crystal, space group, functional, remark, E_f [eV per atom], measured
trigonal Cd4Hg2STe5, #156, HSE06 hybrid DFT, -, -0.47, -
monoclinic ordered CdSe0.6Te0.4, #12, DFT (PBEsol), -, -0.38, -
tetragonal RbNaZnO2 (rubidium sodium zinc oxide), #107, DFT (PBEsol), -, -1.22, -
orthorhombic Ta2Mo intermetallic, #63, HSE06 hybrid DFT, -, -0.17, -
monoclinic MgZn2Ge3As6, #5, SevenNet-0 (machine-learned potential), -, -0.20, -
trigonal CsLaPbF6 (cesium lanthanum lead fluoride), #143, SevenNet-0 (machine-learned potential), -, -3.21, -
monoclinic Sr2Zn2In2Cd3Ga, #5, OFR2, -, -0.32, -
rhombohedral CoNiSn4 intermetallic, #166, PET-OMat-S (machine-learned potential), -, -0.13, -
Sr2La4Pd3Pt3, I4/mmm, DFT (PBEsol), -, -0.81, -
cubic HfRu2In intermetallic, #225, HSE06 hybrid DFT, doubtful: it includes the strain energy of another functional's geometry, -0.60, -
cubic ScZr3N (scandium zirconium nitride), #221, r2SCAN meta-GGA, -, -0.80, -
hexagonal TaZr3C2N2, #187, DFT (PBEsol), -, -1.30, -
Cs4H4TeSSe2, Cm, SevenNet-0+D3(BJ) (machine-learned potential), -, -0.74, -
orthorhombic TaCuAl intermetallic, #74, DFT (PBEsol), -, -0.28, -
tetragonal MoRu2Cu intermetallic, #123, DFT (PBEsol), -, 0.16, -
tetragonal TiMoCN, #99, MACE-MPA-0 (machine-learned potential), -, -0.77, -
tetragonal TaPtNi2 intermetallic, #139, rMS-RPBEl, -, -0.50, -
trigonal TiTa2V3C3 (titanium tantalum vanadium carbide), #156, PET-OMat-S (machine-learned potential), -, -0.54, -
tetragonal LaAg5F8 (lanthanum silver fluoride), #119, PET-MAD-S 1.6 (machine-learned potential), -, -2.08, -
tetragonal WPd4 intermetallic, #87, SevenNet-0 (machine-learned potential), -, -0.10, -
tetragonal MnNiAl intermetallic, #129, DFT-LDA, -, -0.39, -
Cu2Si, Fm-3m, DFT-LDA, -, 0.04, -
orthorhombic TiRu2NiAl2 intermetallic, #65, r2SCAN meta-GGA, -, -0.79, -
cubic ordered Hf0.25Ti0.75C, #221, DFT (PBEsol), -, -0.89, -
rhombohedral Sr3Bi2Se6 (strontium bismuth selenide), #166, DFT (PBEsol), doubtful: it includes the strain energy of another functional's geometry, -1.27, -
tetragonal RuGa2 intermetallic, #123, GAM, -, -0.34, "RuGa2 (Fddd): formation enthalpy = -123 kJ/mol (give or take 0.017, by direct synthesis calorimetry)"
monoclinic CsRbThSrS4, #10, DFT (PBEsol), -, -1.84, -
rhombohedral SrSnF6 (strontium tin fluoride), #148, DFT-LDA, -, -3.36, -
orthorhombic FrNa4Br5 (francium sodium bromide), #71, r2SCAN meta-GGA, -, -1.84, -
KO8, I4mm, DFT-LDA, -, -0.56, -
trigonal AlGeP, #156, WC, doubtful: it includes the strain energy of another functional's geometry, -0.35, -
MgTiAuPd, F-43m, HSE06 hybrid DFT, doubtful: it includes the strain energy of another functional's geometry, -0.58, -